According to HSE06@PBE, the (10-10) surface plane of hafnium(IV) silicate (No. 186) (5.1 Å thick film) has a valence band maximum below the vacuum level of 8.89 eV.

At the HSEsol level, a two-dimensional crystal of beta-plumbous oxide (No. 57) (4L) shows a valence band maximum below the vacuum level of 5.39 eV.

According to LDA, a two-dimensional crystal of ordered Hf<sub>0.8</sub>Ti<sub>0.2</sub>S<sub>2</sub> (No. 12) (2L) has a valence band maximum below the vacuum level of 6.35 eV.

At the r²SCAN level, the (001) surface plane of cadmium hafnate (No. 12) (14.1 Å thick film) shows a valence band maximum below the vacuum level of 6.41 eV.

At the r2SCAN+rVV10 level, the (100) surface of Pb4SnSe5 (I4/mmm) (4.3 Å film) shows a valence band maximum below the vacuum level of 4.82 eV.

At the PBE+D3 level, the (110) surface of zinc-blende GaP (F-43m) (11.5 Å film) shows a valence band maximum below the vacuum level of 5.31 eV. When it is measured, the ionisation energy is 6.01 eV ((110) face).

According to LDA, the (100) surface plane of C1 Si4 (No. 119) (3.5 Å thick film) has a valence band maximum below the vacuum level of 4.74 eV.

At the PBE level, a two-dimensional crystal of ordered Mo<sub>0.5</sub>W<sub>0.5</sub>S<sub>2</sub> (No. 12) (2L) shows a valence band maximum below the vacuum level of 5.36 eV.

At the HSE06 level, a two-dimensional crystal of In1 S2 Sb3 Se4 (remark: doubtful) shows a valence band maximum below the vacuum level of 5.55 eV.

According to PBE, the (010) surface of NbVO5 (Cm) (5.5 Å film) has a valence band maximum below the vacuum level of 6.70 eV.

According to PBE+D3(BJ), a two-dimensional crystal of 4H-gallium monoselenide (4L) has a valence band maximum below the vacuum level of 5.24 eV. When GaSe (phase not stated) is measured, the ionisation energy is 5.4 eV.

At the RPBE level, a two-dimensional crystal of 1T-stannic selenide (No. 164) (3L) shows a valence band maximum below the vacuum level of 5.84 eV.

At the WC level, the (110) surface of HfSnS4 (I41/a) (4.4 Å film) shows a valence band maximum below the vacuum level of 5.81 eV.

According to PBEsol, the (001) surface plane of Mo1 N2 O2 Ti1 (No. 12) (12.6 Å thick film) has a valence band maximum below the vacuum level of 6.43 eV.

According to PW91, the (11-20) surface plane of Hg1 S1 Se1 Zn1 (No. 160) (8.1 Å thick film) has a valence band maximum below the vacuum level of 5.75 eV.

At the HSE06 level, a neutral vacant selenium site (Va<sub>Se</sub>) in a sheet of germanium(II) selenide (36-site supercell) (remark: doubtful) shows a valence band maximum below the vacuum level of 4.77 eV.

According to PBEsol+D3(BJ), a sheet of CuGaBr4 (P2/m) (2 layers) has a valence band maximum below the vacuum level of 4.86 eV.

At the r²SCAN level, a two-dimensional crystal of Br1 Ge1 I1 shows a valence band maximum below the vacuum level of 6.08 eV.

At the PBE+D2 level, a sheet of 4H-SnS2 (P63mc) (3 layers) shows a valence band maximum below the vacuum level of 6.66 eV. In experiments on SnS2 (P-3m1), the ionisation energy is 6.44 eV (single crystal, 300 K, slight surface contamination, possible band bending, XPS).

At the r²SCAN level, the (11-20) surface plane of Hg1 Mg1 Te3 Zn1 (No. 156) (11.2 Å thick film) shows a valence band maximum below the vacuum level of 5.44 eV.

At the PBE level, the (10-10) surface plane of Ga1 In5 P6 (No. 157) (6.2 Å thick film) shows a valence band maximum below the vacuum level of 5.42 eV.

According to r2SCAN+D4, the (100) surface plane of Ag1 K1 Te1 (No. 129) (14.2 Å thick film) has a valence band maximum below the vacuum level of 3.65 eV.

At the HSE06@PBE level, the (11-20) surface plane of I1 P1 Zn2 (No. 156) (6.1 Å thick film) shows a valence band maximum below the vacuum level of 6.12 eV.

At the AM05 level, the (110) surface plane of H1 I1 Na1 Rb1 (No. 99) (12.3 Å thick film) shows a valence band maximum below the vacuum level of 4.28 eV.

According to LDA, the (110) surface plane of ordered Hf<sub>0.5</sub>Ti<sub>0.5</sub>O<sub>2</sub> (No. 141) (4.8 Å thick film) has a valence band maximum below the vacuum level of 7.69 eV.

According to LDA, the (11-20) surface plane of Al1 As1 Ca1 (No. 156) (9.9 Å thick film) has a valence band maximum below the vacuum level of 3.64 eV.

At the HSE06@PBE level, the (001) surface plane of rock-salt aluminium nitride (10.1 Å thick film) shows a valence band maximum below the vacuum level of 5.61 eV. In the lab, AlN (P63mc) shows an ionisation energy of 9.5 eV (air-exposed epitaxial film, unchanged after sputter and anneal, synchrotron ARUPS).

At the SCAN level, the (11-20) surface of CdHgSSe (R3m) (8.5 Å film) shows a valence band maximum below the vacuum level of 5.84 eV.

At the PBEsol level, the (10-10) surface plane of hexagonal cesium cadmium tribromide (6.6 Å thick film) shows a valence band maximum below the vacuum level of 5.71 eV.

According to r²SCAN, a sheet of Ga2TeSe (remark: doubtful) has a valence band maximum below the vacuum level of 5.40 eV.

According to PBE, the (11-20) surface of InAlPAs (R3m) (8.2 Å film) has a valence band maximum below the vacuum level of 5.46 eV.

According to SCAN, the (11-20) surface plane of Al3 As2 P1 (No. 156) (8.0 Å thick film) has a valence band maximum below the vacuum level of 5.75 eV.